Computed values

compound, space group, system, measured, method, average volume per atom [Å3/atom]
kotulskite (palladium monotelluride), P63/mmc, -, volume = 21.17 Å³/atom (diffraction), optB88-vdW, 23
KO3Br, R3m, +3.6% biaxial strain in the (0001) plane, unstrained KO3Br (R3m): volume = 16.95 Å³/atom (diffraction), SevenNet-0 (machine-learned potential), 19
AlB2P3, I-4m2, -, -, GGA-PBEsol, 14
VFeSb, F-43m, -, -, LDA, 15
RuPtAgAl, F-43m, -, -, PET-OMAD-S (machine-learned potential), 15
half-Heusler LuPdSb, -, -, -, PET-OMAD-S (machine-learned potential), 22
w-boron nitride, P63mc, ε_biax = -1.2% in the (10-10) plane, unstrained BN (F-43m): volume = 5.91 Å³/atom (diffraction), GGA-PBEsol, 6
W3Ti2, I4/mmm, -, -, GGA-PBEsol, 16
ordered Sc0.5Al0.5N, P3m1, -, -, LDA, 12
cadmium telluride, -, -, volume = 34.01 Å³/atom (diffraction), bond-order (force field), 34
hcp cadmium, -, -, volume = 21.59 Å³/atom (diffraction), WC, 21
magnesium germanium nitride, P3m1, ε_biax = +0.75% in the (0001) plane, -, GGA-PBEsol, 12
brucite-type ZnH2O2, -, -, "ZnH2O2 (P212121): volume = 10.72 Å³/atom (298 K, diffraction)", r2SCAN+D3(BJ), 8
ruthenium dioxide, P42/mnm, ε_biax = +3% in the (001) plane, unstrained RuO2 (P42/mnm): volume = 10.46 Å³/atom (diffraction), r²SCAN, 11
gallium antimonide, -, at 6 GPa, -, PBE+D3(BJ), 26
indium, I4/mmm, at 2 GPa, In (I4/mmm) at ambient pressure: volume = 25.49 Å³/atom (diffraction), GGA-PBEsol, 25
wurtzite cadmium selenide, P63mc, -, volume = 28.05 Å³/atom (diffraction), GGA-PBEsol, 28
Heusler HfCu2Al, -, -, -, PET-OMAD-S (machine-learned potential), 14
bcc sodium, -, -, "volume = 37.71 Å³/atom (5 K, diffraction)", GGA-PBE, 36
NaNGeO, R3m, -, -, WC, 18
ordered Ge0.5Si0.5C, R3m, ε_biax = -3.6% in the (11-20) plane, -, GGA-PBEsol, 11
B1 magnesium sulfide, -, -, volume = 17.61 Å³/atom (diffraction), r2SCAN+D3(BJ), 17
NiAs-type PtSn, P63/mmc, at 6 GPa, PtSn (P63/mmc) at ambient pressure: volume = 19.81 Å³/atom (diffraction), optB88-vdW, 21
Sc2BAlN4, R3m, -, -, GGA-PBEsol, 9